DFT results

* AlLaAg2 (R-3m): r2SCAN volume per atom 23 Å³ per atom
* Ca4Al6O13 (I-43m): MACE-MPA-0 (machine-learned potential) volume per atom 15 Å³ per atom; vs measured: volume 15.12 Å³/atom (diffraction)
* ZrSiS (P4/nmm, no. 129): r2SCAN volume per atom 17 Å³ per atom; vs measured: volume 16.86 Å³/atom (diffraction)
* Li2NaInCl6 (R3, no. 146): r2SCAN+D3(BJ) volume per atom 21 Å³ per atom
* MgCdZnO3 (P63mc): LDA volume per atom 13 Å³ per atom
* Lu2Y2GaN5 (R-3m, no. 166): PBE0 volume per atom 13 Å³ per atom
* TeSe2 (C2, no. 5), -0.75% isotropic strain within the (010) plane: r2SCAN+D3(BJ) volume per atom 29 Å³ per atom
* Na2LaBiS4 (P2/m, no. 10), +0.5% [100] uniaxial strain: PBEsol volume per atom 24 Å³ per atom
* TiTa2V3C3 (P3m1, no. 156): optPBE-vdW volume per atom 12 Å³ per atom
* Ga2Al2Sb3As (Pmm2, no. 25): r2SCAN volume per atom 28 Å³ per atom
* LiGaSe2 (I-42d): HISS volume per atom 23 Å³ per atom; vs measured: LiGaSe2 (Pna21): volume 22.98 Å³/atom (diffraction)
* Al3GaP2As2 (Amm2, no. 38): r2SCAN volume per atom 22 Å³ per atom
* Sc4Sb3As (Pm-3m): LDA volume per atom 23 Å³ per atom
* AuCuZn2 (Pmmn, no. 59): r2SCAN volume per atom 14 Å³ per atom; vs measured: AuCuZn2 (Fm-3m): volume 14.38 Å³/atom (diffraction)
* YZnPO (R-3m): r2SCAN volume per atom 16 Å³ per atom
* CaMg2Se3 (Immm, no. 71): r2SCAN volume per atom 22 Å³ per atom
* Ti3MoS2Se6 (Pmm2, no. 25): r2SCAN+D3(BJ) volume per atom 21 Å³ per atom
* ZrAgSi (P-6m2): LDA volume per atom 17 Å³ per atom
* half-Heusler YNiBi (F-43m, no. 216): PET-MAD-S 1.6 (machine-learned potential) volume per atom 22 Å³ per atom
* TiNbRu6 (P4/mmm, no. 123): PET-OMAD-S (machine-learned potential) volume per atom 14 Å³ per atom
* Sc6AgAuIn4 (I4/mmm, no. 139): HSE06 volume per atom 22 Å³ per atom
* Ta3Ru (Pm-3n, no. 223): r2SCAN volume per atom 17 Å³ per atom
* HfCoNiSi3 (R3m, no. 160), +1% isotropic strain within the (0001) plane: PBEsol volume per atom 14 Å³ per atom
* orthorhombic SiS2 (Ibam, no. 72), +3% [100] uniaxial strain: LDA (remark: doubtful: it relaxed to a cell whose proportions differ from the given one's by over 8%) volume per atom 23 Å³ per atom; vs measured: unstrained SiS2 (Ibam): volume 24.65 Å³/atom (diffraction)